First-principles data

compound, space group, system, functional, remark, result, lab value
Hf2Sn2S7Se, Cm, +2% uniaxial strain along [001], r²SCAN, -, strain energy Es 1.871 meV per atom; axial stress under uniaxial loading (tensile positive) 1.307 GPa, -
MgO, "Fm-3m, no. 225", -, PBE+D3, -, V/N 9.4 Å³ per atom, "volume 9.34 Å³/atom (300 K, diffraction)"
CdI2-type HfS2, -, -2% isotropic strain within the (0001) plane, PBE+D3(BJ), -, static relative permittivity 31.5, "unstrained HfS2 (CdI2 type, P-3m1): static permittivity 20.5 (in the basal plane, 298 K, infrared reflectance)"
fluorite-type PtAl2, Fm-3m, -, PBEsol, -, electronic DOS in a window of about ±0.2 eV centered on the Fermi energy 0.395 states/eV per atom; average Fermi velocity 9.854 10⁵ m/s, -
MgCl2, "Ibam, no. 72", -, PBE+D3(BJ), -, harmonic average of the effective mass of holes over crystal directions 1.230 m0, -
rock salt HfC, "Fm-3m, no. 225", +1.5% isotropic strain within the (110) plane, r²SCAN, -, V/N 12.7 Å³ per atom, -
TaNb6C7, "R-3m, no. 166", -, PET-MAD-S 1.6 (machine-learned potential), -, V/N 11.3 Å³ per atom, -
Co2Ni3Si10, "Immm, no. 71", "[100], [001] shear strain component = +1.5%", PBE, -, ⟨dNN⟩ 2.319 Å; d_min(Ni–first shell) 2.336 Å; distance from Ni to its farthest first-shell neighbor 2.355 Å, -
HfVS4, -, "two-dimensional structure, -0.8% in-plane uniaxial strain perpendicular to the shortest lattice vector", PBE, -, work function 5.87 eV, -
SiSn, P63mc, -, revPBE, -, V/N 28.4 Å³ per atom, -
GeYSbS4, I-4m2, on the lattice of GeBiSbS4, PBEsol, -, calculated band gap Eg 0.00 eV, -
Cd2HgS3, "Imm2, no. 44", -, HSE06@PBE, -, calculated smallest valence-to-conduction band gap at the same k-point 1.342 eV, -
Li2TaNbO6, "R-3, no. 148", -, PBEsol, -, harmonic average of the effective mass of holes over crystal directions 1.838 m0, -
Co3GeSnS2, "R-3m, no. 166", -1% isotropic strain within the (0001) plane, PET-OMat-S (machine-learned potential), -, strain energy Es 1.759 meV per atom; mean biaxial stress (tension positive) -1.943 GPa, -
In2AlAs3, "P3m1, no. 156", -, LDA, -, V/N 25.7 Å³ per atom, -
TiNb3Co4, "P4/mmm, no. 123", -, PW91, -, net magnetic moment μ 0.77 μB per atom, -
GeTiN2, "R-3m, no. 166", -, PBE, -, enthalpy of formation -0.46 eV per atom, -
Co3Sn2S2, R-3m, "-3% biaxial strain in the (11-20) plane, other dimensions held", LDA, -, net magnetic moment μ 0.06 μB per atom, "unstrained Co3Sn2S2 (shandite, R-3m): saturation moment per atom 0.1329 μB (magnetometry)"
MnFeNi2, "Pmmm, no. 47", -, PBEsol, not the ground state, electronic DOS in a window of about ±0.2 eV centered on the Fermi energy 1.259 states/eV per atom; average Fermi velocity 2.236 10⁵ m/s; spin polarisation near the Fermi level 39.14 %; highest spin moment of any atom 2.280 μ_B, -
W5Mo2N7, "P-6m2, no. 187", +1% uniaxial deformation along [0001], r²SCAN, -, V/N 10.3 Å³ per atom, -
In5GaSbBi5, "Pmm2, no. 25", -1% uniaxial deformation along [010], PBE+D3(BJ), -, lattice parameter a 4.887 Å; lattice constant b 4.828 Å; lattice parameter c 14.46 Å; crystal density 8.812 g cm⁻³; ⟨dNN⟩ 3.079 Å; d_min(Bi–first shell) 3.052 Å, -
In3GaP2As2, Amm2, at 1 GPa, HSE06@PBE, -, calculated band gap Eg 0.88 eV, -
PbCdTe2, "C2/m, no. 12", -1.5% isotropic strain within the (001) plane, HSE06, -, calculated smallest valence-to-conduction band gap at the same k-point 0.885 eV, -
SiS2-type BeBr2, -, +1.5% uniaxial deformation along [001], PET-MAD-S 1.6+D3(BJ) (machine-learned potential), -, V/N 26.8 Å³ per atom, unstrained BeBr2 (Ibam): volume 26.77 Å³/atom (diffraction)
LuAl3O6, "R3, no. 146", +1.6% uniaxial deformation along [1-100], AM05, -, calculated smallest valence-to-conduction band gap at the same k-point 4.769 eV, -
4H-SiC, "P63mc, no. 186", +2.4% uniaxial deformation along [1-100], PBEsol, -, lattice parameter a 3.135 Å; lattice parameter c 10.07 Å; crystal density 3.151 g cm⁻³; ⟨dNN⟩ 1.895 Å; d_min(C–first shell) 1.894 Å; distance from C to its farthest first-shell neighbor 1.915 Å, "unstrained SiC (4H, P63mc): a = 3.073, c = 10.05 Å, density 3.22 g/cm³ (298 K, from lattice parameters)"
TaReS3Te, P3m1, -, r²SCAN, -, electronic DOS in a window of about ±0.2 eV centered on the Fermi energy 0.854 states/eV per atom, -
Cu2GaAlO4, "P-3m1, no. 164", -, r²SCAN, -, effective mass of electrons 0.57 m0, -
ZrHf2S4Se2, "P3m1, no. 156", -, PBE0, -, calculated smallest valence-to-conduction band gap at the same k-point 2.720 eV, -
SrAg2Ga, "R-3m, no. 166", -, PBEsol, -, enthalpy of formation -0.27 eV per atom, -
SnSeTe, -, two-dimensional structure, r²SCAN, doubtful, conduction band minimum below the vacuum level 5.18 eV, -
In2GaAl3N6, "Cm, no. 8", "+1.5% biaxial strain in (001), no Poisson relaxation", HSE06@PBE, -, calculated smallest valence-to-conduction band gap at the same k-point 2.406 eV, -